First-principles data

Within DFT (PBE), orthorhombic Pb2ZrRuO6 (space group Pmm2, No. 25) (remark: doubtful) is found to have a V/N of 13.9 Å^3/atom.
Within PET-OMAD-S (machine-learned potential), trigonal ordered Cd0.5Hg0.5Te (space group P3m1, No. 156) is found to have a V/N of 34.4 Å^3/atom.
CdHgSSe (space group P3m1) (-1.5% uniaxial strain along [11-20]) was studied in DFT-LDA, where its V/N equals 25.5 Å^3/atom.
HfZr2SnS8 (space group I-4) was studied in MACE-MPA-0 (machine-learned potential), where its V/N equals 21.0 Å^3/atom.
Within DFT-LDA, monoclinic ordered RbAuI2.5Cl0.5 (space group Cm, No. 8) is found to have a V/N of 34.7 Å^3/atom.
Within DFT (PBE), ilmenite-type sodium niobate (space group R-3, No. 148) is found to have a V/N of 13.3 Å^3/atom. Experiment gives it a volume of 12.83 Å³/atom (diffraction).
Within DFT (PBEsol), rhombohedral ordered GaP0.2As0.2Sb0.6 (space group R3m, No. 160) is found to have a V/N of 25.6 Å^3/atom.
In2GaAlN4 (space group Cm) (+1.5% uniaxial strain along [100]) was studied in PET-OMat-S (machine-learned potential), where its V/N equals 13.7 Å^3/atom.